compound, space group, theory, volume [Å³ per atom], measured
In2GaP2Sb, "P3m1, No. 156", PET-MAD-S 1.6 (machine-learned potential), 26.8, -
Sn3Ge4C3, "Cm, No. 8", DFT (PBEsol), 18.7, -
GaAl3N4, "P-43m, No. 215", MACE-MPA-0 (machine-learned potential), 10.9, -
Ga2SeS, P3m1, PBE+D3(BJ), 23.1, -
Si2GeO6, "C222, No. 21", rigid-ion Morse (force field), 14.9, -
GaAs, P63/mmc, PET-OMat-S (machine-learned potential), 19.7, GaAs (F-43m): volume = 22.59 Å³/atom (diffraction)
Sc3BIn, "R-3m, No. 166", DFT (PBEsol), 20.0, Sc3BIn (Pm-3m): volume = 18.96 Å³/atom (diffraction)
NaLiS, "F-43m, No. 216", PBE+D3, 19.1, -